Simulation summary

Task: estimate the r2SCAN+D3(BJ) result for InAl3Ga2Te3Se3 (space group Cm).
Answer: volume 29 Å^3/atom

Task: estimate the r2SCAN meta-GGA result for monoclinic CuNiSiZn₂ (space group P2/m, no. 10).
Answer: volume 13 Å^3/atom

Task: estimate the DFT-LDA result for trigonal Ga₂Hg₃I₃InTe₃ (space group P31m, no. 157).
Answer: volume 31 Å^3/atom

Q: What does PET-OMat-S (machine-learned potential) give for rhombohedral AgCl₆LiMnPb (space group R3, no. 146)?
A: The volume is 26 Å^3/atom.

Task: estimate the HSE06 hybrid DFT result for monoclinic Cd₂SSeTe₆Zn₆ (space group Cm, no. 8).
Answer: volume 29 Å^3/atom

Task: estimate the DFT (PBEsol) result for monoclinic STe₃Zr₅ (space group Cm, no. 8).
Answer: volume 23 Å^3/atom

Q: What does DFT (PBEsol) give for rhombohedral FeLa₂MgSe₆ (space group R3̄, no. 148)?
A: The volume is 22 Å^3/atom.

Q: What does DFT (PBEsol) give for Mg2Cd4Se2S3Te (space group Cm)?
A: The volume is 27 Å^3/atom.

Task: estimate the MACE-MPA-0 (machine-learned potential) result for monoclinic AuHg₄In₂LiS₈ (space group Pm, no. 6).
Answer: volume 26 Å^3/atom

In experiments on O2Si (P42/mnm), the volume is 7.75 Å³/atom (diffraction).
Q: What does BKS (force field) give for rutile-type O₂Si?
A: The volume is 8 Å^3/atom.

Q: What does PET-OMat-S (machine-learned potential) give for monoclinic AsCoHfZr (space group P2₁/m, no. 11)?
A: The volume is 18 Å^3/atom.

Task: estimate the TM result for tetragonal La₄O₄PbSn₃ (space group I4mm, no. 107).
Answer: volume 23 Å^3/atom

Q: What does PET-OMat-S (machine-learned potential) give for Ca6AuZn5 (space group Cmmm)?
A: The volume is 25 Å^3/atom.

Q: What does r2SCAN+SOC give for monoclinic Ga₃In₃Sr₂Zn₂ (space group C2, no. 5)?
A: The volume is 23 Å^3/atom.

Task: estimate the rev-vdW-DF2 result for orthorhombic SSe₃SnZr (space group Pmn2₁, no. 31).
Answer: volume 26 Å^3/atom

Q: What does PET-MAD-S 1.6 (machine-learned potential) give for tetragonal Ge₂PdRuSr (space group I4̄m2, no. 119)?
A: The volume is 19 Å^3/atom.

Task: estimate the r2SCAN meta-GGA result for monoclinic TaW₅ (space group C2/m, no. 12).
Answer: volume 16 Å^3/atom

Measurements on BMo (I41/amd) find a volume of 10.23 Å³/atom (diffraction).
Task: estimate the SevenNet-l3i5 (machine-learned potential) result for tetragonal BMo (space group I4₁/amd, no. 141).
Answer: volume 10 Å^3/atom

Q: What does CHGNet 0.3.0 (machine-learned potential) give for cubic GaMgPd₂ (space group Fm3̄m, no. 225)?
A: The volume is 15 Å^3/atom.

Task: estimate the r2SCAN meta-GGA result for orthorhombic Cs₂NiPt₂Se₄ (space group Fmmm, no. 69).
Answer: volume 29 Å^3/atom

Task: estimate the MACE-MPA-0 (machine-learned potential) result for tetragonal GaIr₂Zn (space group P4/mmm, no. 123).
Answer: volume 14 Å^3/atom

Q: What does DFT (PBEsol) give for tetragonal Al₃GaLi₄Pt₄Ti₄ (space group I4mm, no. 107)?
A: The volume is 15 Å^3/atom.

Task: estimate the DFT (PBEsol) result for orthorhombic GeHg₃Ni₄ (space group Fmmm, no. 69).
Answer: volume 14 Å^3/atom

Experiment gives S2Ta (Fmm2) a volume of 35.06 Å³/atom (diffraction).
Q: What does r2SCAN+D3(BJ) give for 1T-S₂Ta?
A: The volume is 19 Å^3/atom.